Computed values

compound  symmetry  system  functional  remark  result  expt.
Ga4PAs2Sb  I-4  -2% uniaxial strain along [110]  GFN1-xTB (tight binding)  -  strain energy Es 2.603 meV/atom; axial stress under uniaxial loading (tensile positive) -1.723 GPa  -
Rh  R-3m  -  PBEsol  -  volume per atom 13.5 Å^3/atom  Rh (Fm-3m): volume = 13.75 Å³/atom (diffraction)
YAu2In2  I4/mmm  -  PBEsol  without LO-TO splitting  maximum zone-center phonon frequency (no LO-TO splitting) 174 cm⁻¹  -
Nb7Cu  P4/mmm  -  MACE-MPA-0 (machine-learned potential)  without LO-TO splitting  maximum zone-center phonon frequency (no LO-TO splitting) 209 cm⁻¹  -
YInSTe  R3m  -  WC  -  direction-averaged hole mass mh (harmonic mean) 0.310 m₀  -
Ag3Cu2In  P-6m2  -  PET-OMat-S (machine-learned potential)  -  wavenumber of the lowest-lying optical phonon at the Brillouin zone centre (negative if imaginary) 43.45 cm⁻¹  -
NbCuZn  P-6m2  on the lattice of NbIrZn  HSE06  -  wavenumber of the lowest-lying optical phonon at the Brillouin zone centre (negative if imaginary) 73.65 cm⁻¹  -
Pb3SeTe2  Immm  -1% biaxial strain in the (001) plane  HSE06  -  calculated energy gap 0.85 eV  -
AgAuO2  Cmcm  constrained to the NaAuO2 lattice  vdW-DF2  -  density of states N(E) averaged over approximately EF ± 0.2 eV 0.130 states/eV per atom  -
half-Heusler ZrCoBi  -  uniaxial strain ε = +2% along [110]  PET-MAD-S 1.6 (machine-learned potential)  -  volume per atom 19.8 Å^3/atom  -
OsSi4P4  P1  [010] axis strained by +3%, remaining dimensions unchanged  r²SCAN  without LO-TO splitting  maximum zone-center phonon frequency (no LO-TO splitting) 509 cm⁻¹  -
BaMgOS  P6_3mc  -  SevenNet-l3i5 (machine-learned potential)  -  G_VRH 22.88 GPa; Hill Young's modulus EH 59.38 GPa; elastic stiffness coefficient c11 76.98 GPa; elastic stiffness coefficient c12 35.67 GPa; elastic stiffness coefficient c13 35.26 GPa; elastic stiffness coefficient c33 73.87 GPa  -